crystal; symmetry; case; theory; result; experiment
rhombohedral OsK3N3; R-3c, rhombohedral; -; r²SCAN+rVV10; average volume per atom 22 A^3/atom; -
tetragonal TaCoBa2O6; I4/mmm, tetragonal; -; r²SCAN; theoretical VBM–CBM gap 0.4 eV; -
orthorhombic Bi; Pbcm, orthorhombic; -; r²SCAN+rVV10; E_f 0.1 eV per atom; -
LaScIr4; F-43m; -; r²SCAN; E_f -0.7 eV per atom; -
triclinic ordered NbI2.5Br1.5; P1, triclinic; -; r²SCAN+D4; average volume per atom 35 A^3/atom; -
tetragonal HfH2; -; -; r²SCAN; average volume per atom 9 A^3/atom; volume = 8.79 Å³/atom (diffraction)
monoclinic In4Sr; C2/m, monoclinic; -; r²SCAN; "crystal density 6.38 g/cm^3; ΔE vs. competing phases -10 meV/atom; energy of cohesion 2.68 eV per atom; electronic DOS g(E_F) 0.32 per eV per atom"; -
CoRh2Zn; P4/mmm; -; r²SCAN; total magnetic moment per atom 1.0 μB per atom; -
tetragonal Ni2CsTe2; I4/mmm, tetragonal; -; r²SCAN; E_f -0.5 eV per atom; -
tetragonal TiSiO4; I41/amd, tetragonal; non-spin-polarized; r²SCAN+rVV10; E_f -3.1 eV per atom; -
ZrCuSiAs-type ZnLaAsO; -; -; HSE; theoretical E_g (direct) 1.31 eV; band gap = 1.5 eV (tetragonal ZrCuSiAs-type, quoted from earlier work)
half-Heusler NbRuSb; F-43m; -; HSE; theoretical VBM–CBM gap 1.0 eV; -
Ba2NiRuO6; C2/m; -; r²SCAN+U; crystal density 6.53 g/cm^3; -
triclinic RhCoSr2O6; P-1, triclinic; -; r²SCAN+U; E_f -2.0 eV per atom; -
hexagonal Cu3Mn3As2P; P-62m, hexagonal; -; r²SCAN; energy by which FM order is favored over the best competing order -233 meV per magnetic atom; -
orthorhombic CuAgCs2Br6; Cmmm, orthorhombic; -; HSEsol; "crystal density 4.98 g/cm^3; ΔE vs. competing phases 29 meV/atom"; -
trigonal MnLiSe2; P-3m1, trigonal; -; r²SCAN; "crystal density 4.81 g/cm^3; ΔE vs. competing phases 10 meV/atom; energy of cohesion 3.48 eV per atom; electronic DOS g(E_F) 0.43 per eV per atom"; -
cubic UO3; Fm-3m, cubic; -; r²SCAN; total magnetic moment per atom 0.0 μB per atom; -
hexagonal Mo3CsS3; P63/m, hexagonal; -; r²SCAN+rVV10; "crystal density 5.24 g/cm^3; ΔE vs. competing phases -61 meV/atom; energy of cohesion 4.97 eV per atom"; -
PbBiO2I; Cmcm; -; HSE06 with spin-orbit coupling; "difference between the direct and fundamental band gaps (HSE06+SOC) 0.28 eV; HSE06 band gap reduction due to spin-orbit coupling 0.38 eV"; -
Ba2Rh2IrB2; Cmcm; -; r²SCAN; bulk modulus 116 GPa; -
half-Heusler ZnLiAs; F-43m, cubic; -; r²SCAN+rVV10; "crystal density 4.81 g/cm^3; ΔE vs. competing phases -123 meV/atom; energy of cohesion 2.73 eV per atom"; density = 4.58 g/cm³ (zincblende)
tetragonal RuK3O4; I-42m, tetragonal; -; r²SCAN; E_f -1.4 eV per atom; -
SrLaFe2O6; R-3; -; r²SCAN+U; "crystal density 6.12 g/cm^3; ΔE vs. competing phases -2 meV/atom; electronic DOS g(E_F) 0.02 per eV per atom"; -
CsMgI3; I4/mcm; -; rev-vdW-DF2; average volume per atom 39 A^3/atom; -
La3AcN2Te3; Cm; -; HSE06 with spin-orbit coupling; "difference between the direct and fundamental band gaps (HSE06+SOC) 0.41 eV; HSE06 band gap reduction due to spin-orbit coupling 0.17 eV"; -
AlCr2B2 MAB phase; -; -; GGA-PBE; E_f -0.5 eV per atom; -
rhombohedral V2Ta2BaO11; R-3m, rhombohedral; -; r²SCAN; E_f -3.0 eV per atom; -
cubic ZnNa2Cl4; Fd-3m, cubic; -; r²SCAN; bulk modulus 30 GPa; -
B4C; Cm; -; GGA-PBE; E_f -0.1 eV per atom; B4C (R-3m): formation enthalpy = -17.1 kcal/mol (298 K)
Tc(SeO3)2; Pa-3; -; r²SCAN; "crystal density 4.39 g/cm^3; ΔE vs. competing phases -43 meV/atom; energy of cohesion 4.22 eV per atom"; -
rhombohedral SnLiF3; R3m, rhombohedral; -; r²SCAN with spin-orbit coupling; r2SCAN+SOC band gap 4.16 eV; -